DFT results

Task: estimate the PET-OMat-S (machine-learned potential) result for tetragonal Hf2 N5 Ti2 V1 (space group No. 107).
Answer: volume 10 Å³ per atom

Q: What does WC give for tetragonal Ba1 O6 Sr1 Ti2 (space group No. 99)?
A: The volume is 12 Å³ per atom.

Task: estimate the PBE result for AsTaTe4 (space group Cmmm) (at 2 GPa).
Answer: volume 30 Å³ per atom

Task: estimate the SevenNet-l3i5 (machine-learned potential) result for Ca3CrN3 (space group P63/m) (at 5 GPa).
Answer: volume 16 Å³ per atom
Measurements on Ca3CrN3 (Cmcm) at ambient pressure find a volume of 15.72 Å³/atom (diffraction).

Q: What does PBEsol give for monoclinic Al5 Co2 Cu1 (space group No. 6)?
A: The volume is 13 Å³ per atom.

Q: What does PET-OMat-S (machine-learned potential) give for monoclinic As2 W1 (space group No. 12) (+1.5% [100] uniaxial strain)?
A: The volume is 17 Å³ per atom.

Q: What does PBEsol give for orthorhombic O4 Si1 Zr1 (space group No. 65) (3 GPa)?
A: The volume is 10 Å³ per atom.
When O4 Si1 Zr1 (I41/amd) at ambient pressure is measured, the volume is 10.97 Å³/atom (diffraction).

Q: What does PBE+D3 give for hexagonal C1 F1 O3 Rb1 Zn1 (space group No. 187)?
A: The volume is 14 Å³ per atom.

Task: estimate the PBE result for tetragonal Mn3 S2 Se1 (space group No. 119) ((001) biaxial strain, ε = -3.6%) (remark: not the ground state).
Answer: volume 23 Å³ per atom

Q: What does WC give for tetragonal N2 Nb1 Zr1 (space group No. 123)?
A: The volume is 11 Å³ per atom.

Task: estimate the MS2 result for B2 NiAl (space group Pm-3m) (-1% biaxial strain in the (110) plane).
Answer: volume 12 Å³ per atom
In the lab, unstrained NiAl (Pm-3m) shows a volume of 11.96 Å³/atom (diffraction).

Task: estimate the LDA result for gamma-CuTi-type TiAg (-0.75% [100] uniaxial strain).
Answer: volume 16 Å³ per atom
Experimentally, unstrained TiAg (P4/mmm) has a volume of 17.17 Å³/atom (diffraction).

Q: What does rev-vdW-DF2 give for tetragonal Cl4 K2 Pd1 (space group No. 123) ((001) biaxial strain, ε = -0.75%)?
A: The volume is 28 Å³ per atom.
In experiments on unstrained Cl4 K2 Pd1 (P4/mmm), the volume is 28.77 Å³/atom (diffraction).

Q: What does PBE give for TiNbFe4 (space group F-43m)?
A: The volume is 13 Å³ per atom.

Q: What does PET-MAD-S 1.6 (machine-learned potential) give for trigonal Hf1 N3 Ti1 Zr1 (space group No. 156)?
A: The volume is 11 Å³ per atom.

Task: estimate the rev-vdW-DF2 result for PI3 (space group R-3).
Answer: volume 37 Å³ per atom